Computed values

formula & space group & case & method & remark & result & observed \\
\hline
Hf$_2$Zr$_2$N$_3$ & R3m & - & DFT-r2SCAN & - & density of states within about 0.2 eV of the Fermi level 0.633 states/eV per atom & - \\
ordered Ti$_2$Sn$_{0.5}$Si$_{0.5}$N & P$\bar{6}$m2 & - & RPA@r²SCAN & - & energy of formation -1.1 eV/atom & - \\
Ag$_2$LiSbS$_4$ & I$\bar{4}$2m & - & DFT-PBEsol & - & lowest optical phonon at the zone centre (negative if imaginary) 40.26 cm⁻¹ & - \\
TaAu$_3$ & P$\bar{6}$m2 & - & DFT (LDA) & - & volume 17 Å³/atom & - \\
Cd3HgS2Se2 & R3m & - & DFT-PBEsol & - & lowest optical phonon at the zone centre (negative if imaginary) 24.19 cm⁻¹ & - \\
NbCo$_6$Cu$_5$ & Cmmm & constrained to the NbCo$_6$Al$_5$ lattice & DFT-HSE06 & - & net moment 0.9 μB/atom & - \\
BaSrScFeO6 & F-43m, No. 216 & - & DFT-PBEsol & - & volume 12 Å³/atom & - \\
FeZn13 & C2/m & +1.2% biaxial strain in the (001) plane & PET-OMat-S (machine-learned potential) & - & energy relative to the unstrained cell 1.649 meV/atom; mean in-plane stress, positive in tension 1.477 GPa & - \\
MgTaIr$_2$ & P4/mmm & - & DFT-r2SCAN & - & volume 16 Å³/atom & - \\
MoPt$_4$ & R$\bar{3}$m & - & WC & - & density of states within about 0.2 eV of the Fermi level 1.028 states/eV per atom & - \\
C$_{10}$H$_{16}$N$_2$O$_8$Pd & P1 & at p = 1 GPa & GW (G₀W₀@r²SCAN) & - & calculated smallest direct gap 5.470 eV & - \\
CaMnSb$_2$ & P4/nmm & +1.5% isotropic strain within the (001) plane & SevenNet-l3i5 (machine-learned potential) & - & energy relative to the unstrained cell 2.488 meV/atom; mean in-plane stress, positive in tension 1.039 GPa & - \\
Ga$_3$AlAsBi$_3$ & Pmm2 & - & DFT-r2SCAN & - & energy of formation -0.1 eV/atom & - \\
ordered Hg$_{0.75}$Zn$_{0.25}$Se$_{0.75}$Te$_{0.25}$ & Pmm2 & - & DFT-r2SCAN & - & volume 29 Å³/atom & - \\
Cu7Au2 & P-31m & - & DFT-HSE06 & - & density of states within about 0.2 eV of the Fermi level 0.204 states/eV per atom & - \\
C$_8$O$_4$S$_2$ & Pca2$_1$ & - & revPBE0+SOC & - & calculated smallest direct gap 3.054 eV & - \\
Sc$_5$Ge$_3$ & P6$_3$/mcm & -3% isotropic strain within the (0001) plane & DFT (LDA) & doubtful: the average over energy may be far from the value at the Fermi level itself, and can even change the other way & density of states within about 0.4 eV of the Fermi level 0.642 states/eV per atom & - \\
AuCuSb & F$\bar{4}$3m & - & optB88-vdW & - & volume 22 Å³/atom & - \\
Zr$_5$Al$_3$ & I4/mcm & - & SCAN & doubtful: it includes the strain energy of another functional's geometry & energy of formation -0.4 eV/atom & formation enthalpy = -384 kJ/mol (Knudsen effusion) \\
Fe$_2$AsTe & P6$_3$/mmc & - & MS0 & - & net moment 0.6 μB/atom & - \\
Zr$_3$Ge$_4$ & Cmcm & - & rMS-RPBEl & - & density of states within about 0.4 eV of the Fermi level 0.411 states/eV per atom & - \\
CoAu5 & P4/mmm & - & OFR2 & - & energy of formation 0.1 eV/atom & - \\
B11 TiAu & P4/nmm & - & DFT-PBEsol & - & volume 16 Å³/atom & TiAu (Pm-3m): volume = 17.23 Å³/atom (diffraction) \\
Ba$_2$MgF$_6$ & I4/mmm & applied [001]–[100] shear of +2.25% & DFT-HSE06 & - & mean distance to the nearest neighbour 2.239 Å; shortest distance from Ba to its first shell of neighbours 2.581 Å; longest distance from Ba to its first shell of neighbours 3.271 Å & - \\